Calculations on Cu2ZnZrS4 (Pmn21) with PET-OMat-S+D3(BJ) (machine-learned potential) yield a wavenumber of the lowest-lying optical phonon at the Brillouin zone centre (negative if imaginary) of 43.70 cm-1.

With DFT-HSE06, we obtain for In2Al5Sb6As (R3m, no. 160) (-4.5% biaxial strain in the (0001) plane, other dimensions held) (remark: doubtful: two programs disagree under PBEsol) a strain energy of 55.39 meV per atom.

With DFT (LDA), we obtain for Mg4Zn3CdS8 (C2) a m_h* (harmonic average over directions) of 0.501 m_e.

Calculations on IrPd5 (C2/m, no. 12) (on the lattice of IrNi5) with DFT-r2SCAN yield a calculated energy gap of 0.00 eV.

Calculations on Mg3LiAg2 (P4/mmm, no. 123) with SCAN yield an electronic density of states near the Fermi level (within about 0.2 eV) of 0.299 states/eV per atom.

Calculations on half-Heusler YNiBi (F-43m, no. 216) (+2% biaxial strain in the (001) plane, other dimensions held) with PET-OMat-S+D3(BJ) (machine-learned potential) (remark: without LO-TO splitting) yield a highest Γ-point phonon frequency of 177 cm-1.

Calculations on Pb2Zn3S5 (R3m) (at 3 GPa) with DFT-r2SCAN yield a cell volume per atom of 23.4 A^3/atom.

Calculations on MnN (I4/mmm, no. 139) (-1% biaxial strain in the (001) plane) with DFT-r2SCAN yield a magnetization M of 0.00 μ_B/atom.

With r2SCAN+rVV10, we obtain for SnTe (Pnma, no. 62) a lattice parameter a of 12.26 Å, a lattice parameter b of 4.426 Å, a c of 4.776 Å, a calculated density of 6.315 g/cm3, an avg. NN distance r_NN of 2.952 Å and a shortest Te–X distance (X in the first shell) of 2.952 Å. When SnTe (cubic, Fm-3m) is measured, the density is 6.5 g/cm³ (298 K).

Calculations on Al4BSb5 (I-4m2, no. 119) with DFT-HSE06 yield a cell volume per atom of 26.9 A^3/atom.

Calculations on BaLa2MnS5 (I4/mcm, no. 140) (spins alternating (101) planes) with vdW-DF-C09 yield a maximum local spin moment of 4.143 Bohr magnetons. When BaLa2MnS5 (I4/mcm) is measured, the ordered moment is 4.21 μB (for Mn, 7 K, powder neutron diffraction).

Calculations on C2Br6Zn (P21/c, no. 14) (at 2 GPa) with HLE17 yield a m_h* (harmonic average over directions) of 1.436 m_e.